First-principles data

Compound & Space group & System & experiment & Theory & Remark & Result \\
\hline
2H-NbS2 & - & Se_S, 1/16 substitution & - & r²SCAN & doubtful: it includes the strain energy of another functional's geometry & substitution energy 0.22 eV \\
akimotoite (MgSiO3) & R-3 & Sb substituting for Mg, 1 in 14 & undoped MgSiO3 (enstatite, Pbca): band gap 8.8 eV (300 K, normal-incidence specular reflectance) & GGA-PBEsol & doubtful: the cell isn't fully relaxed & calculated widest DOS gap near the Fermi level E_F 2.478 eV; calculated electronic gap between occupied and empty levels 0.808 eV \\
Si6CGe5 & C2, no. 5 & - & - & SevenNet-0 (machine-learned potential) & - & mean atomic volume 19.5 Å^3/atom \\
Ni & - & Mg_Ni, 1/27 substitution & - & LDA & doubtful: it includes the strain energy of another functional's geometry & substitution energy -0.15 eV \\
LaPd2Ga & P6_3/mmc, no. 194 & (10-10) face, thickness t = 11.4 Å & - & r²SCAN & - & electron work function 3.32 eV \\
Mg2SnGeN4 & Pmn21 & Au substituting for Mg, 1 in 8 & - & r²SCAN & - & calculated widest DOS gap near the Fermi level E_F 0.688 eV; calculated electronic gap between occupied and empty levels 0.403 eV \\
NbRu3Al2 & P4/mmm, no. 123 & Va_Nb^{×}, cell size N_atoms = 24 & - & r²SCAN & doubtful & density of states within about 0.4 eV of the Fermi energy 0.688 states/eV per atom \\
alpha-WP2 & - & Cl_P (8-fold site), 4.17% Cl-doped & - & GGA-PBEsol & - & density of states within about 0.4 eV of the Fermi energy 0.308 states/eV per atom \\
Hf2Ge & I4/mcm & Nb substituting for Hf, 1 in 16 & - & r²SCAN & - & lattice constant a 6.579 Å; c lattice constant 5.275 Å; average of the 15 shortest interatomic distances from the doping site 3.181 Å; atomic volume change ΔΩ/Ω_0 -0.883 % \\
C54 TiSi2 & Fddd & Bi substituting for Ti, 1 in 12 & - & r2SCAN+SOC & - & density of states within about 0.4 eV of the Fermi energy 0.373 states/eV per atom \\
BaCa3Sr2Fe2O12 & P-4, no. 81 & - & - & PBEsol+DMFT & - & calculated electronic band gap 0.00 eV \\
Sc3Cu2Zn3 & P-62m, no. 189 & - & - & OFR2 & - & density of states within about 0.4 eV of the Fermi energy 0.778 states/eV per atom \\
Ba4BiTeO & Cmcm, no. 63 & Va_Te^{×}, 28-atom supercell, elemental reference states & - & r²SCAN & - & E_form 4.63 eV \\
Cd3Hg9S10Se2 & Pm, no. 6 & - & - & Stillinger-Weber (force field) & - & transverse elastic wave velocity in the polycrystal 1.945 km s⁻¹; Θ_D (elastic) 220.1 K \\
YAuSi & Pnma & - & - & HSE & - & density of states within about 0.4 eV of the Fermi energy 0.254 states/eV per atom \\
Sr3PtGa3Ge2 & P-62m, no. 189 & - & - & r²SCAN & without LO-TO splitting & maximum zone-center phonon frequency (no LO-TO splitting) 188 cm-1 \\
orthorhombic NiGe & - & - & - & BEEF-vdW & doubtful: it includes the strain energy of another functional's geometry & ΔH_f -0.24 eV atom⁻¹ \\
TiNb & - & (110) film, about 10 Å thick, with Ga for the outermost Nb & - & OFR2 & - & electron work function 4.06 eV \\
CsRbAu2S4 & P4/m, no. 83 & - & - & HLE17 & - & hole effective mass m_h* harmonically averaged over directions 1.203 m₀ \\
Au4InSi & P-1, no. 2 & - & - & GGA-PBEsol & - & density of states within about 0.4 eV of the Fermi energy 0.329 states/eV per atom \\
MgInBr3 & Pnma, no. 62 & (010) face, thickness t = 5.9 Å & - & HSE & - & surface energy γ 0.13 J m⁻² \\
K3Cu3As2 & R-3m, no. 166 & Cu_As^{×}, cell size N_atoms = 32 & - & HSE & - & calculated widest DOS gap near the Fermi level E_F 0.861 eV; calculated electronic gap between occupied and empty levels 0.861 eV \\
Sr2AuBi & - & (110) film, ≈8-Å-thick layer & - & r²SCAN & - & IP 3.08 eV \\
CdZn2Se3 & Cc, no. 9 & (010) face, thickness t = 12.3 Å & - & GGA-PBEsol & - & surface energy γ 0.38 J m⁻² \\
Cr23C6 & Fm-3m & Ge substituting for Cr (12-fold site), 1 in 23 & - & r²SCAN & - & substitution energy -1.17 eV \\
SrCrMn2F8 & Cmmm, no. 65 & (100) face, thickness t = 7.0 Å & - & GGA-PBEsol & not the ground state & magnetization M 1.17 μ_B/atom \\
Ti2Co & I4/mmm, no. 139 & (100) face, thickness t = 11.8 Å & - & r²SCAN & doubtful & electron work function 3.64 eV \\
Cu2RhSe4 & P2/m, no. 10 & - & - & HSEsol & - & density of states within about 0.2 eV of the Fermi energy 0.372 states/eV per atom \\
Zr2RuGa3 & P6_3/mmc, no. 194 & (10-10) face, thickness t = 9.0 Å & - & vdW-DF3-opt2 & - & density of states within about 0.2 eV of the Fermi energy 0.884 states/eV per atom \\
beta-TeO3 & - & - & band gap 3.25 eV (VF3-type rhombohedral (phase I, beta-TeO3), powder) & GW (G0W0 from r2SCAN) & - & calculated widest DOS gap near the Fermi level E_F 3.541 eV; calculated electronic gap between occupied and empty levels 3.541 eV \\
PbSnTe2 & Pmma, no. 51 & - & - & r²SCAN & - & lattice constant a 7.893 Å; b-axis lattice constant 4.482 Å; c lattice constant 7.739 Å \\
InAlSe2 & I4/mcm, no. 140 & - & - & r²SCAN & - & lattice constant a 8.257 Å; c lattice constant 6.041 Å \\